compound & space group & system & experimental value & functional & remark & result \\
\hline
monoclinic MgPdTe$_{4}$ & No. 14 & - & - & SevenNet-0 (machine-learned potential) & - & formation energy from the elements -0.43 eV atom⁻¹ \\
L12 Pt$_{3}$Zn & No. 221 & - & - & GGA-PBEsol & - & lowest zone-centre optic mode frequency (negative when imaginary) 111.5 1/cm \\
InGaAl2Se6 & Cm & - & - & r²SCAN & - & conduction-band effective mass 0.16 m_e \\
orthorhombic LiS$_{2}$O$_{2}$Cl & No. 44 & - & - & PBE+D3(BJ) & - & conduction-band effective mass 2.12 m_e \\
orthorhombic ordered Ba$_{0.5}$Sr$_{0.5}$TiO$_{3}$ & No. 38 & -1.2% biaxial strain in the (001) plane & - & GGA-PBEsol & - & cell volume per atom 12.0 A^3/atom \\
Zr2GeSiS2 & P-4m2 & +0.8% biaxial strain in the (001) plane & - & LAK & - & cell volume per atom 18.2 A^3/atom \\
orthorhombic Li$_{2}$PbMoSe$_{4}$ & No. 25 & at 2 GPa & - & GGA-PBEsol & - & density of electronic states g(E) within roughly 0.2 eV on either side of the Fermi level 0.352 states/eV per atom; spin polarization around the Fermi energy 23.72 %; largest atomic spin magnetic moment 1.077 Bohr magnetons \\
orthorhombic SrSnO$_{3}$ (strontium tin oxide) & No. 74 & - & SrSnO3 (Pnma): volume = 13.13 Å³/atom (diffraction) & SevenNet-l3i5 (machine-learned potential) & - & cell volume per atom 13.8 A^3/atom \\
TiSi3O8 & P-3m1 & P3m1 order with 20% unlike pairs & - & MACE-MPA-0+D3(BJ) (machine-learned potential) & - & formation energy from the elements -2.94 eV atom⁻¹ \\
hexagonal LaGa$_{2}$ & No. 191 & on the lattice of LaCu2 & - & PBEsol+SOC & - & density of electronic states g(E) within roughly 0.2 eV on either side of the Fermi level 0.575 states/eV per atom; mean Fermi velocity ⟨v$_{F}$⟩ 4.464 10⁵ m/s \\
rhombohedral ordered Ba$_{2}$PCl$_{0.2}$Br$_{0.8}$ & No. 166 & - & - & PET-OMat-S (machine-learned potential) & - & lowest zone-centre optic mode frequency (negative when imaginary) 14.68 1/cm \\
rhombohedral SnHgS$_{2}$ & No. 160 & - & - & DFT-LDA & doubtful: it includes the strain energy of another functional's geometry & formation energy from the elements -0.26 eV atom⁻¹ \\